[revPBE+D3(BJ)] SrGa2As2 (P21/c), -3% biaxial strain in the (001) plane (remark: doubtful: the k-points may have missed a band edge, or a crossing of bands): reciprocal of the direction-averaged inverse hole effective mass = 0.734 mₑ
[DFT-PBE] Li₂TaPO₆ (P4/m, tetragonal) (remark: without LO-TO splitting): highest optical phonon frequency at Γ = 928 cm^-1
[DFT-PBEsol] InGaN2 (R3m), -0.5% uniaxial strain along [0001]: theoretical minimum direct band gap = 0.209 eV; vs observed: In0.5Ga0.5N (alloy, wurtzite, P63mc): band gap = 1.75 eV (film, 295 K, optical absorption)
[DFT-PBE] IrCo₂Al (P4/mmm, tetragonal): softest optical mode frequency at q = 0 (negative if unstable) = 150.3 cm^-1
[PET-OMAD-S (machine-learned potential)] Li₂SnWO₆ (P4/m, tetragonal): Voigt–Reuss–Hill shear modulus = 81.79 GPa, aggregate Young's modulus Y (VRH) = 206.3 GPa, stiffness matrix element C11 = 215.1 GPa, stiffness matrix element C12 = 111.5 GPa, stiffness matrix element C13 = 57.63 GPa, stiffness matrix element C33 = 442.1 GPa
[GFN1-xTB (tight binding)] W₂Se₃S, two-dimensional crystal, in-plane strain: +1%, biaxial: CBM effective mass = 0.43 mₑ
[DFT-PBE] TiMoN (Imma, orthorhombic): N(E) within ~0.2 eV of E_F = 0.609 states/eV per atom
[PET-OMAD-S (machine-learned potential)] SrHfO₃ (P4/mbm, tetragonal), under biaxial strain of -3% in the (110) plane: energy relative to the unstrained structure = 31.73 meV/atom, average in-plane normal stress (+ tensile, − compressive) = -13.26 GPa
[DFT-PBE] Ba₃ZnP₂S (P4/mmm, tetragonal), at 1.5 GPa: V/N = 32.6 Å3/atom
[PET-OMat-S (machine-learned potential)] PdSn (Pnma, orthorhombic), under biaxial strain of +1% in the (100) plane: energy relative to the unstrained structure = 0.627 meV/atom, average in-plane normal stress (+ tensile, − compressive) = 0.471 GPa
[DFT-r2SCAN] AgPd₆AuSn₄ (P3̄m1, trigonal) (remark: doubtful): N(E) within ~0.4 eV of E_F = 0.319 states/eV per atom
[HSE06@PBE] zinc blende ZnS, at 6 GPa: theoretical energy gap = 3.52 eV; vs observed: ZnS (β, F-43m) at ambient pressure: band gap = 3.6 eV (0 K)
[GW (G0W0@PBE)] HgMg₂SeTe₂ (P3m1, trigonal), under biaxial strain of -1.2% in the (0001) plane: theoretical minimum direct band gap = 0.886 eV
[DFT-r2SCAN] GeIn2S2Te2 (I-4m2): N(E) within ~0.2 eV of E_F = 0.282 states/eV per atom
[DFT-PBE] Tb4CoGa12 (Im-3m): enthalpy of formation = -0.56 eV per atom
[GFN1-xTB (tight binding)] Mo₄SeS₇ (Cm, monoclinic), under biaxial strain of +2.25% in the (001) plane (remark: doubtful: it relaxed to a cell whose proportions differ from the given one's by over 8%): V/N = 18.2 Å3/atom